{"compound": "niobium molybdenum oxide (Nb2MoO6)", "space_group": "#136", "system": "-1.5% [001] uniaxial strain", "method": "r²SCAN", "unit-cell edge length a [Å]": 4.944, "c lattice constant [Å]": 8.454, "ρ_calc [g/cm3]": 6.070, "⟨d_NN⟩ [Å]": 2.014, "d_min(Mo–first shell) [Å]": 2.054, "longest Mo bond length in the first coordination shell [Å]": 2.098}
{"compound": "SnSi3C4", "space_group": "#215", "system": "external pressure of 12 GPa", "method": "GGA-PBEsol", "remark": "without LO-TO splitting", "top zone-centre optical mode [cm-1]": 828}
{"compound": "Sn3Si", "space_group": "P-4m2", "system": "+1.6% uniaxial strain along [110]", "method": "r²SCAN", "avg. transverse strain ε_T [%]": -0.486}
{"compound": "HfNb2Mo3N6", "space_group": "P3m1", "system": "-3% uniaxial strain along [1-100]", "method": "GGA-PBEsol", "average DOS within approximately ±0.4 eV of the Fermi level [states/eV per atom]": 0.363, "E_strain [meV per atom]": 13.07, "uniaxial stress (+ tensile, − compressive) [GPa]": -13.96}
{"compound": "corundum V2O3", "space_group": "#167", "method": "GGA-PBEsol", "remark": "not the ground state", "magnetization M [μB per atom]": 0.00}
{"compound": "CsCaClI2", "space_group": "P4/mmm", "method": "GGA-PBE", "average volume per atom [Å3/atom]": 42.9}
{"compound": "titanium platinum palladium silicide (Ti2PtPdSi4)", "space_group": "#6", "system": "+2% strain along [010], no Poisson relaxation", "method": "r²SCAN", "average DOS within approximately ±0.2 eV of the Fermi level [states/eV per atom]": 0.387, "E_strain [meV per atom]": 3.407, "uniaxial stress (+ tensile, − compressive) [GPa]": 3.857}
{"compound": "barium lutetium sulfide (Ba3Lu2S6)", "space_group": "#139", "method": "PET-OMAD-S (machine-learned potential)", "elastic constant C44 [GPa]": 7.72}
{"compound": "MgCu2-type Pt2Sr", "method": "r²SCAN", "average volume per atom [Å3/atom]": 20.0}
{"compound": "Na6PbWO8", "space_group": "P2", "method": "PET-OMat-S (machine-learned potential)", "bulk elastic modulus [GPa]": 61}
{"compound": "Be3CS", "space_group": "#156", "system": "(0001) biaxial strain, ε = -3.6%", "method": "PBE+D3(BJ)", "remark": "doubtful", "longest Be bond length in the first coordination shell [Å]": 2.351}
{"compound": "potassium zinc arsenide (K4ZnAs2)", "space_group": "#20", "method": "WC", "calculated smallest direct gap [eV]": 0.888}
{"compound": "ice VIII (H2O)", "space_group": "I41/amd", "method": "HSE06@PBE", "calculated bandgap [eV]": 7.16, "observed": "H2O (ice, P63/mmc): optical gap 7.4 eV (ultraviolet absorption edge)"}
{"compound": "SnZn2GeN4", "space_group": "#7", "method": "r²SCAN+D3(BJ)", "formation enthalpy [eV/atom]": -0.25}
{"compound": "O1-NiO2", "space_group": "P-3m1", "system": "-1% biaxial strain in the (0001) plane", "method": "PBE+D3(BJ)", "E_strain [meV per atom]": 2.663, "mean biaxial stress (tension positive) [GPa]": -3.991}
{"compound": "beta-GaSe", "space_group": "P63/mmc", "method": "PBE+D3(BJ)", "min. optical phonon freq. at Γ (imag. as negative) [cm-1]": 19.57}
{"compound": "Mo3SnS8", "space_group": "P-6m2", "system": "+0.5% biaxial strain in the (0001) plane", "method": "r²SCAN+D3(BJ)", "strain perpendicular to the (0001) plane [%]": -0.176}
{"compound": "lanthanum ruthenium vanadium oxide (La2RuVO6)", "space_group": "#123", "system": "external pressure of 7.5 GPa", "method": "GGA-PBE", "volume change [%]": -3.687}
{"compound": "WNb6C2As5", "space_group": "#156", "method": "GGA-PBEsol", "average volume per atom [Å3/atom]": 15.1}
{"compound": "indium iodide (InI)", "system": "2D form", "method": "HSE06", "EA [eV]": 2.49}
{"compound": "Zn3SiO5", "space_group": "#129", "system": "(001) biaxial strain, ε = -1%", "method": "GGA-PBE", "strain perpendicular to the (001) plane [%]": 0.996}
{"compound": "Hf3S4Se2", "system": "sheet", "method": "HSE06", "calculated smallest direct gap [eV]": 1.752}
{"compound": "NaGe2N3", "space_group": "#36", "system": "-0.75% [010] uniaxial strain", "method": "GGA-PBE", "E_strain [meV per atom]": 0.419, "uniaxial stress (+ tensile, − compressive) [GPa]": -1.461}
{"compound": "lead zinc oxide (Pb2ZnO3)", "space_group": "#12", "system": "cell parameters taken from Sn2ZnO3", "method": "HSE06@PBE", "calculated smallest direct gap [eV]": 2.286}
{"compound": "ZB InP", "system": "-2.25% [110] uniaxial strain", "method": "Vashishta (force field)", "average volume per atom [Å3/atom]": 25.0, "observed": "unstrained InP (F-43m): volume 25.27 Å³/atom (diffraction)"}
{"compound": "mercury zinc telluride (Hg2ZnTe3)", "space_group": "#5", "system": "(001) biaxial strain, ε = +2%", "method": "GW (G₀W₀@PBE)", "calculated bandgap [eV]": 1.26}
{"compound": "β-AlLi", "system": "(001) biaxial strain, ε = +1.5%", "method": "revPBE", "average volume per atom [Å3/atom]": 16.6}
{"compound": "aluminum ruthenium iron oxide (Al2RuFeO6)", "space_group": "#12", "method": "SCAN", "remark": "doubtful: it includes the strain energy of another functional's geometry", "formation enthalpy [eV/atom]": -1.32}
{"compound": "rubidium manganese telluride (RbMnTe2)", "space_group": "#119", "method": "GGA-PBEsol", "average DOS within approximately ±0.2 eV of the Fermi level [states/eV per atom]": 0.408, "mean Fermi speed [10⁵ m/s]": 3.769, "spin polarisation of the electronic states near the Fermi level [%]": 100, "highest spin moment of any atom [μ_B]": 3.986}
{"compound": "hafnium niobium titanium oxide (Hf2NbTiO8)", "space_group": "#121", "method": "r²SCAN", "formation enthalpy [eV/atom]": -3.45}
{"compound": "CdZnSi2O6", "space_group": "#146", "system": "external pressure of 10 GPa", "method": "LDA", "average volume per atom [Å3/atom]": 9.0}
{"compound": "potassium strontium iron arsenide (KSrFe4As4)", "space_group": "#12", "method": "GGA-PBE", "average DOS within approximately ±0.2 eV of the Fermi level [states/eV per atom]": 0.882}